As measured, Fe2WO6 (Pbcn) has a volume of 10.59 Å³/atom (diffraction). Calculations on Fe₂WO₆ in Pbcn, #60 with DFT-HSE06 yield an atomic volume of 10 Å³/atom.